GaP (1 1 0), atoms: as cut by r²SCAN+rVV10 → ionization energy (IE) calculated with a semilocal XC functional 5.24 eV, semilocal EA 3.46 eV [experiment: ionisation energy = 6.01 eV ((110) face), electron affinity = 3.45 eV (single crystal, (110) face, cleaved surface, approximate preliminary value, photoemission)]